Calculated properties

## V₃CoIr₂ intermetallic (C2/m)
vdW-DF3-opt2 results
volume: 13.0 Å³ per atom

## Ti₃Cu₄ intermetallic (I4/mmm), +1% uniaxial strain along [001], other dimensions held
HISS results
net magnetic moment: 0.09 μB per atom

## Pt2Te (P63/mmc)
r2SCAN+SOC results
volume: 19.5 Å³ per atom

## ZrScRh₁₀ intermetallic (C2/m), -0.75% uniaxial strain along [100]
PET-OMAD-S (machine-learned potential) results
remark: without LO-TO splitting
highest zone-center phonon frequency: 259 cm⁻¹

## silver zinc mercury iodide AgZnHgI₅ (P1)
r2SCAN meta-GGA results
volume: 41.7 Å³ per atom

## rubidium gold hydride Rb₂AuH₅ (I4mm), +3.6% biaxial strain in the (001) plane
HISS+SOC results
remark: without LO-TO splitting
highest zone-center phonon frequency: 2147 cm⁻¹

## MgScCu₂ intermetallic (Fm3̄m), +1% biaxial strain in the (111) plane
HSE06 hybrid DFT results
lowest optical phonon at the zone centre (negative if imaginary): 85.35 cm⁻¹

## VPt (P4/nmm)
OFR2 results
density of states within about 0.4 eV of the Fermi level: 0.880 states/eV per atom

## Mg₂AuRh intermetallic (P4/mmm)
r2SCAN meta-GGA results
density of states within about 0.2 eV of the Fermi level: 0.260 states/eV per atom
Drude plasma energy (mean over directions): 4.900 eV
Drude plasma energy (in the basal plane): 4.780 eV
Drude plasma energy (along c): 5.131 eV
resistivity times mean free path, ρλ (mean over directions): 17.85 10⁻¹⁶ Ω m²
resistivity times mean free path, ρλ (in the basal plane): 20.86 10⁻¹⁶ Ω m²

## barium tantalum niobium oxide Ba₃TaNbO₈ (R3m)
HISS results
remark: doubtful: it includes the strain energy of another functional's geometry
energy of mixing from Ba3Nb2O8 and Ba3Ta2O8 in the R-3m structure: 0.049 meV/atom

## Cs2NaZnF6 (Fm-3m), at 4 GPa
DFT-LDA results
remark: doubtful: the average over energy may be far from the value at the Fermi level itself, and can even change the other way
density of states within about 0.2 eV of the Fermi level: 1.364 states/eV per atom

## Sr2SSe (P4/mmm), -1.5% biaxial strain in the (110) plane
r2SCAN meta-GGA results
lattice constant a: 4.338 Å
lattice constant c: 6.074 Å
density: 4.160 g/cm³
mean distance to the nearest neighbour: 3.037 Å
shortest distance from S to its first shell of neighbours: 3.037 Å
longest distance from S to its first shell of neighbours: 3.097 Å

## PbSnZn2Te4 (I-4)
PET-OMAD-S (machine-learned potential) results
remark: without LO-TO splitting
highest zone-center phonon frequency: 178 cm⁻¹

## Cs₂RuClBr₅ (I4mm)
DFT (PBEsol) results
volume: 31.9 Å³ per atom

## CoCu₅Al₆ intermetallic (C2/m)
r2SCAN meta-GGA results
volume: 12.6 Å³ per atom

## digallium pentatelluride (I4/m)
PET-OMAD-S (machine-learned potential) results
shear modulus (Hill average): 22.65 GPa
Young's modulus (Hill average): 50.87 GPa
elastic constant C11: 52.62 GPa
elastic constant C12: 6.30 GPa
elastic constant C13: 5.27 GPa
elastic constant C33: 64.23 GPa

## Al₃BN₃Sb (P3m1)
r2SCAN meta-GGA results
lowest optical phonon at the zone centre (negative if imaginary): 54.79 cm⁻¹

## V₃CN₂ (Ima2)
HSE06 hybrid DFT results
remark: doubtful: it includes the strain energy of another functional's geometry
formation energy: -0.81 eV per atom

## FeIr₇ intermetallic (Fm3̄m), at 5 GPa
SevenNet-l3i5 (machine-learned potential) results
remark: not the ground state
volume: 14.0 Å³ per atom

## calcium magnesium oxide CaMg₃O₄ (Cmmm)
HSE06+BSE results
refractive index at 589 nm with excitons: 1.853

## Ga₂SiS (I4̄2d), +1% uniaxial strain along [100]
DFT (PBEsol) results
static dielectric constant: 15.8

## Ag2SnSTeSe (Cc)
TPSS results
remark: doubtful: it includes the strain energy of another functional's geometry
formation energy: -0.13 eV per atom

## Ti2Ru3Bi2 (R3m)
r2SCAN+SOC results
formation energy: -0.23 eV per atom

## calcium scandium oxide Ca₃Sc₂O₆ (I4/mmm)
DFT (PBEsol) results
lowest optical phonon at the zone centre (negative if imaginary): -108.1 cm⁻¹
mean electronic relative permittivity: 4.149
long-wavelength refractive index (mean over directions): 2.037
birefringence (extraordinary less ordinary index): -0.008

## ZrNiGe (P4/nmm)
WC results
density of states within about 0.2 eV of the Fermi level: 0.530 states/eV per atom

## Ag₂CdGeTe₂Se₂ (C2)
DFT (PBEsol) results
shear modulus (Hill average): 14.30 GPa
Young's modulus (Hill average): 38.97 GPa
highest zone-centre vibration of the computed cell: 248.1 cm⁻¹
energy of mixing from Ag2CdGeTe4 and Ag2CdGeSe4 in the I-42m structure: 4.956 meV/atom
Poisson's ratio (Hill average): 0.363
longitudinal speed of sound in a polycrystal: 3.334 km/s

## barium tin tungsten oxide BaSnWO₆ (P312)
MS1 results
formation energy: -2.30 eV per atom

## KAsF6 (R-3), +3% uniaxial strain along [0001]
r2SCAN meta-GGA results
remark: without LO-TO splitting
highest zone-center phonon frequency: 677 cm⁻¹
experimental value: unstrained KAsF6 (R-3): highest zone-centre phonon 703 cm⁻¹ (powder, infrared absorption)

## Co₂PdPt₅ intermetallic (I4/mmm), +2.4% uniaxial strain along [001]
MACE-MPA-0 (machine-learned potential) results
remark: without LO-TO splitting
highest zone-center phonon frequency: 219 cm⁻¹

## Hf8AlPb3 (P422)
HSE06 hybrid DFT results
remark: doubtful
energy of mixing from Hf2Pb and Hf2Al in the I4/mcm structure: -38.62 meV/atom

## Sc₂TiCu₃ intermetallic (Cmmm), on the lattice of Sc2TiPd3
HSE06 hybrid DFT results
density of states within about 0.2 eV of the Fermi level: 0.512 states/eV per atom
spin polarisation near the Fermi level: -9.78 %
largest spin moment on one atom: 1.428 μB

## TaMoIr₂ intermetallic (Pmmm)
r2SCAN meta-GGA results
computed band gap: 0.00 eV